Calculations on Sn substituting for Sb in Ti3Sb in Pm-3n (1 in 8) with DFT (r2SCAN) yield a cell length a of 5.210 Å, an average distance from the dopant site to its 12 nearest neighbors of 2.933 Å and a relative change in volume per atom of 0.161 %.

Calculations on Y2RhSi2 in P4/mbm with DFT (r2SCAN) yield a cell length a of 6.561 Å, a c lattice constant of 4.441 Å, a density of 5.852 g/cc, an avg. NN distance rNN of 2.639 Å and a minimum interatomic distance of 2.471 Å.

With DFT (r2SCAN), we obtain for boron-site indium in RbBC4N4 in I41/a (sublattice concentration 1/4) a cell length a of 7.299 Å, a c lattice constant of 14.64 Å, an average distance from the dopant site to its 4 nearest neighbors of 2.149 Å and a relative change in volume per atom of 5.207 %.

Calculations on nitrogen-site sulfur (site 3 of 4) in Hf2CN in Pmm2 (sublattice concentration 1/8) with DFT (r2SCAN) yield a cell length a of 4.615 Å, a b of 4.619 Å, a c lattice constant of 9.235 Å, an average distance from the dopant site to its 6 nearest neighbors of 2.464 Å and a relative change in volume per atom of 2.888 %.

Calculations on cadmium-site cobalt in wurtz-stannite Ag2CdSiS4 (sublattice concentration 1/4) with hybrid DFT (HSE06) yield a cell length a of 7.609 Å, a b of 7.072 Å, a c lattice constant of 6.569 Å, an average distance from the dopant site to its 4 nearest neighbors of 2.370 Å and a relative change in volume per atom of -1.868 %.

With DFT (r2SCAN), we obtain for indium-site lead in YSc3In2N6 in P-3m1 (sublattice concentration 1/8) a cell length a of 3.290 Å, a c lattice constant of 15.88 Å, an average distance from the dopant site to its 6 nearest neighbors of 2.353 Å and a relative change in volume per atom of 0.655 %.

Calculations on Nb6Mo5Ti in Immm with DFT (r2SCAN) yield a cell length a of 4.555 Å, a b of 6.463 Å, a c lattice constant of 13.69 Å, a density of 8.942 g/cc, an avg. NN distance rNN of 2.777 Å and a mean separation ⟨d⟩ between molybdenum and its 8 closest neighbors of 2.789 Å.

Calculations on sulfur-site carbon (3-fold site) in chalcostibite CuSbS2 (sublattice concentration 1/16) with DFT (r2SCAN) yield a cell length a of 6.061 Å, a b of 3.755 Å, a c lattice constant of 14.50 Å, an average distance from the dopant site to its 3 nearest neighbors of 2.026 Å and a relative change in volume per atom of -1.831 %.

Calculations on antimony-site germanium in CeIrSb in Pnma (sublattice concentration 1/8) with DFT (r2SCAN) yield a cell length a of 7.256 Å, a b of 4.543 Å, a c lattice constant of 7.893 Å, an average distance from the dopant site to its 4 nearest neighbors of 2.628 Å and a relative change in volume per atom of -1.377 %.

Calculations on CrAl2 in Cmcm with DFT (r2SCAN) yield a cell length a of 3.140 Å, a b of 13.02 Å and a c lattice constant of 4.142 Å.

With DFT (r2SCAN), we obtain for Y4ZrN5 in I4/m a cell length a of 7.619 Å and a c lattice constant of 4.822 Å.

Calculations on Fe4Pt2Pd3 in C2/m with DFT (r2SCAN) yield a cell length a of 8.417 Å, a b of 3.817 Å, a c lattice constant of 8.146 Å, a density of 12.34 g/cc, an avg. NN distance rNN of 2.648 Å and a β (conventional cell) of 106.3 deg.

With DFT (r2SCAN), we obtain for magnesium-site tellurium (4-fold site) in majindeite (Mg2Mo3O8) (sublattice concentration 1/4) (remark: doubtful: this method may have relaxed the cell to another structure than the given one) a cell length a of 5.846 Å, a c lattice constant of 10.14 Å, an average distance from the dopant site to its 4 nearest neighbors of 1.983 Å and a relative change in volume per atom of 1.327 %.

Calculations on zinc-site iron in hexagonal ZnSe (doped with 25% iron) with DFT (r2SCAN) yield a cell length a of 4.000 Å, a c lattice constant of 6.593 Å, an average distance from the dopant site to its 4 nearest neighbors of 2.458 Å and a relative change in volume per atom of 0.342 %.

Calculations on LaPtGe2 in P21/m with DFT (r2SCAN) yield a cell length a of 4.430 Å, a b of 4.432 Å, a c lattice constant of 8.897 Å, a density of 9.407 g/cc, an avg. NN distance rNN of 2.692 Å and a mean separation ⟨d⟩ between platinum and its 5 closest neighbors of 2.514 Å.

With DFT (r2SCAN), we obtain for Ta substituting for V (next to 8 Mo and 6 V) in VMo in Pmmn (25% Ta) a cell length a of 3.121 Å, a b of 4.429 Å, a c lattice constant of 8.689 Å, an average distance from the dopant site to its 14 nearest neighbors of 2.899 Å and a relative change in volume per atom of 4.301 %.

With DFT (r2SCAN), we obtain for Ru3CuAl4 in P4/mmm a cell length a of 4.192 Å and a c lattice constant of 5.994 Å.

Calculations on Bi2WO6 in P42/mnm with DFT (r2SCAN) yield a cell length a of 5.035 Å and a c lattice constant of 10.35 Å.

Calculations on sulfur-site selenium (next to 3 Hf and 3 Sc) in Sc3HfC2S2 in P3m1 (sublattice concentration 1/8) with DFT (r2SCAN) yield a cell length a of 3.435 Å, a c lattice constant of 12.00 Å, an average distance from the dopant site to its 6 nearest neighbors of 2.715 Å and a relative change in volume per atom of 0.883 %.

With DFT (r2SCAN), we obtain for magnesium-site cadmium in MgZnAl in P-62m (doped with 11.1% cadmium) a cell length a of 6.789 Å, a c lattice constant of 3.961 Å, an average distance from the dopant site to its 11 nearest neighbors of 2.983 Å and a relative change in volume per atom of 0.409 %.

Calculations on gold-site gallium in ZrAuGe2 in C2/m (sublattice concentration 1/8) with DFT (r2SCAN) yield a cell length a of 5.481 Å, a b of 5.481 Å, a c lattice constant of 10.00 Å, an average distance from the dopant site to its 8 nearest neighbors of 2.713 Å and a relative change in volume per atom of -0.319 %.

With DFT (r2SCAN), we obtain for Cd2SnO4 in Pbam a cell length a of 5.586 Å, a b of 9.938 Å and a c lattice constant of 3.201 Å. When it is measured, a = 5.546, b = 9.888, c = 3.193 Å (diffraction, on the paper's own axes).

Calculations on In substituting for Ga (site 1 of 4) in Ga4Al4NP7 in P1 (1 in 8) with DFT (r2SCAN) yield a cell length a of 3.814 Å, a b of 6.573 Å, a c lattice constant of 12.59 Å, an average distance from the dopant site to its 4 nearest neighbors of 2.483 Å and a relative change in volume per atom of 1.683 %.

Calculations on Al2Te3 in Cc with DFT (r2SCAN) yield a cell length a of 7.318 Å, a b of 12.88 Å and a c lattice constant of 7.282 Å.